Ba6Cm2Mo3O18 in P-1 by r²SCAN+U -> energy of formation -2.88 eV/atom
CsCl-type YRh, (211) face by DFT-r2SCAN -> work function 3.20 eV
Ba2CuO3 in Immm, (100) face by DFT-r2SCAN -> adsorption energy of whole NH3 in r2SCAN -0.52 eV
Bi3Zn2Ta3O14 in R-3m by a hybrid's calculation of manganese's light (HSE06 ΔSCF on r²SCAN+U's structure, scaled to measurement) -> energy of Mn²⁺'s emission 1.64 eV
NdYMgSiO6 in P2_1 by DFT-r2SCAN -> energy of formation -3.41 eV/atom
Zr3Sn2C2 in R-3m by DFT-r2SCAN -> bulk modulus 132 GPa
ZnRe2N4 in P6_3/mmc by DFT-r2SCAN -> volume 11.2 Å³/atom
Ca7Pb2Ge7F48 in R3 by DFT-r2SCAN -> shear modulus 16 GPa, Young's modulus 34 GPa
Cu2B2O3I2 in C2 by DFT-r2SCAN -> bulk modulus 23 GPa
YMgB5O10 in P2_1/c by DFT-r2SCAN -> volume 8.9 Å³/atom
Na3CaTi4Si8O24 in P2 by DFT-r2SCAN -> largest atomic moment 1.02 μB, magnetisation 0.00 T, lead of parallel spins over the best other order -5 meV per magnetic atom
FeCr2S4 in C2/m, (100) surface by DFT-r2SCAN -> surface energy 0.68 J/m2
Na2In2Te3 in C2/m, neutral Te-site vacancy (V_Te) by DFT-r2SCAN -> change of the net moment by a vacancy 0.00 μB
Ga2Ge2O7 in P-1 by DFT-r2SCAN -> net moment 0.00 μB/atom
MgAsTe2Br in R-3m by rev-vdW-DF2 -> energy of formation -0.60 eV/atom
CuAu5 in Imm2, (010) face by DFT-r2SCAN -> surface energy 0.65 J/m2
Cd4SeS3 in I4/mmm, Cl replacing S (Cl_S) by derived from HSE06, and from a hydrogen-like model (on r²SCAN's band mass), and from the study of a defect (r²SCAN, against HSE06's band edges) -> formation energy of the ionised donor at the conduction-band bottom -0.64 eV
IrOs2O6 in P4_2/mnm by DFT-r2SCAN -> density 11.60 g/cm³, energy above competing phases 1 meV/atom, cohesive energy 5.53 eV/atom, states at Fermi level 0.48 per eV per atom
MgVO2 in R-3m by r²SCAN+U -> largest atomic moment 2.18 μB, magnetisation 0.00 T, lead of parallel spins over the best other order -257 meV per magnetic atom
Mn2InSbO6 in P-1 by r²SCAN+U -> largest atomic moment 4.21 μB, magnetisation 0.00 T, lead of parallel spins over the best other order -13.4 meV per magnetic atom; vs measured: Mn2InSbO6 (alloy, R3): ordered moment 3.2 μB (for Mn, 2 K, neutron powder diffraction)
Ba2Sr4Cr2Ge3WO18 in P-3m1 by DFT-r2SCAN -> net moment 0.00 μB/atom
Hf3ReOs2N in Fd-3m by DFT-r2SCAN -> shear modulus 116 GPa, Young's modulus 304 GPa
Ti4TaW5N10 in Cm, (11-3) surface by DFT-r2SCAN -> surface energy 2.78 J/m2
CsTl3F4 in Pm, (100) surface by r²SCAN+rVV10 -> surface energy 0.19 J/m2
TlSr2MoReTcO12 in C2/c by DFT-r2SCAN -> largest atomic moment 0.42 μB, magnetisation 0.00 T, lead of parallel spins over the best other order -6 meV per magnetic atom
Sr12GeAs3N4 in Pm, neutral N-site vacancy (V_N), N-rich by DFT-r2SCAN -> defect formation energy 0.42 eV
Re2Se3S in P-1, (100) face by DFT-r2SCAN -> surface energy 0.04 J/m2
CaBi4O9 in P2/c by DFT-HSE06 -> theoretical band gap 2.16 eV
wurtzite MnO in P6_3mc by DFT-r2SCAN -> bulk modulus 118 GPa; vs measured: MnO (manganosite, Fm-3m): bulk modulus 148 GPa (isothermal)
Mg11PtW12O48 in P2 by r²SCANh -> theoretical band gap 1.67 eV
MgAl3B3O10 in P-1 by DFT-r2SCAN -> net moment 0.00 μB/atom
FeNiAl2 in Fm-3m, (110) face by RPBE -> adsorption energy of H by RPBE -0.46 eV